First-principles data

Crystal & Space group & Case & measured & Method & Mean atomic volume [Å^3/atom] \\
\hline
GdNiO$_2$ & P4/mmm & - & - & AM05+U & 11.6 \\
GaB$_5$P$_6$ & P3m1 & +3% (10$\bar{1}$0) biaxial strain & - & r²SCAN & 13.5 \\
beta-InSe & - & external pressure of 1 GPa & - & r²SCAN+D3(BJ) & 28.7 \\
W2Nb2C3 & C2/m & - & - & PET-MAD-S 1.6 (machine-learned potential) & 11.8 \\
Mg$_3$IrO$_6$ & R$\bar{3}$ & -2% (0001) biaxial strain & - & r²SCAN & 10.6 \\
NiCo$_2$Ge$_2$ & P4/mbm & - & - & r²SCAN & 11.9 \\
CdSnTe$_2$ & P4/mmm & - & - & r²SCAN & 30.0 \\
YbNi$_2$Ge$_2$ & I4/mmm & uniaxial strain ∥ [001]: -1.5% & - & GGA-PBEsol & 15.5 \\
RuIrNi$_3$Al$_5$ & Cm & - & - & GGA-PBEsol & 13.4 \\
Bi2O3 & P31c & -3.6% biaxial strain in the (0001) plane & unstrained Bi2O3 (P-421c): volume 16.88 Å³/atom (diffraction) & MACE-MPA-0 (machine-learned potential) & 16.0 \\
CS$_2$ & R$\bar{3}$c & external pressure of 1 GPa & - & BEEF-vdW & 27.5 \\
Zr$_3$NbIn$_2$C$_2$ & P3m1 & - & - & N12 & 17.1 \\
Ta4Pt5Pd & P4/mmm & +4.5% uniaxial strain along [100] & - & EAM (force field) & 16.4 \\
Cd5HgSe3Te3 & P3m1 & - & - & GGA-PBEsol & 31.3 \\
Pb$_3$CdS$_4$ & R$\bar{3}$m & - & - & PET-OMAD-S (machine-learned potential) & 24.1 \\
NpCuPO & P4/nmm & uniaxial strain ∥ [001]: +2.4% & unstrained NpCuPO (P4/nmm): volume 14.57 Å³/atom (100 K, diffraction) & PET-OMat-S (machine-learned potential) & 14.7 \\
Ga$_2$Al$_5$Bi$_7$ & R3m & - & - & GGA-PBEsol & 32.0 \\
Ge$_3$Si$_2$C & P3m1 & - & - & PET-OMAD-S (machine-learned potential) & 18.0 \\
defect chalcopyrite CdAl$_2$Se$_4$ & - & +1.6% (001) biaxial strain & unstrained CdAl2Se4 (I-4): volume 25.20 Å³/atom (diffraction) & GGA-PBEsol & 25.6 \\
ScCuP$_2$Se$_6$ & P$\bar{3}$1c & - & - & PET-OMAD-S+D3(BJ) (machine-learned potential) & 20.7 \\
In$_2$BiTe & R$\bar{3}$m & - & - & GGA-PBEsol & 29.5 \\
ZnIn$_2$GeO$_6$ & R3 & uniaxial strain ∥ [0001]: -0.8% & - & HSE06 & 11.2 \\
Lu2FeO4 & I4/mmm & - & - & GGA-PBEsol & 11.3 \\
lithium niobate-type ZnGeO$_3$ & - & external pressure of 4.5 GPa & - & SevenNet-l3i5 (machine-learned potential) & 9.7 \\